{"compound": "niobium molybdenum nitride (NbMo₃N₄)", "space_group": "P-6m2, No. 187", "system": "(10-10) plane strained biaxially by -1%", "method": "PBEsol", "volume per atom [Å^3/atom]": 10}
{"compound": "zirconium titanium niobium nitride (Zr₂Ti₂NbN₅)", "space_group": "Immm, No. 71", "system": "under 8 GPa pressure", "method": "PBEsol", "volume per atom [Å^3/atom]": 10}
{"compound": "Ga3AsP2O12", "space_group": "C2", "method": "PBEsol", "volume per atom [Å^3/atom]": 13}
{"compound": "intermetallic Co₂Au₃In₃", "space_group": "P3m1, No. 156", "system": "-1.5% uniaxial deformation along [0001]", "method": "LDA", "volume per atom [Å^3/atom]": 19}
{"compound": "Pt2Ni2GeSi3", "space_group": "Pm", "method": "PET-OMat-S (machine-learned potential)", "volume per atom [Å^3/atom]": 14}
{"compound": "Ta₂CN", "space_group": "P3m1, No. 156", "method": "MACE-MPA-0 (machine-learned potential)", "volume per atom [Å^3/atom]": 13}
{"compound": "Zn₃PbSe₂Te₂", "space_group": "Cm, No. 8", "system": "(010) plane strained biaxially by -2.4%", "method": "PBEsol", "volume per atom [Å^3/atom]": 27}
{"compound": "rock-salt NaCl", "space_group": "Fm-3m", "system": "at 4 GPa", "method": "PBE", "volume per atom [Å^3/atom]": 20, "experiment": "NaCl (Fm-3m) at ambient pressure: volume 22.43 Å³/atom (diffraction)"}
{"compound": "antiperovskite NiFe₃N", "method": "revTPSS", "volume per atom [Å^3/atom]": 10}
{"compound": "SnC2O6", "space_group": "C222", "method": "MACE-MPA-0 (machine-learned potential)", "remark": "doubtful: it relaxed to a cell whose proportions differ from the given one's by over 8%", "volume per atom [Å^3/atom]": 12}
{"compound": "InAgRb₂Cl₆ double perovskite", "system": "(001) plane strained biaxially by -1.5%", "method": "PBEsol", "volume per atom [Å^3/atom]": 27}
{"compound": "intermetallic TiNb", "space_group": "I4₁/amd, No. 141", "method": "PBEsol", "volume per atom [Å^3/atom]": 17}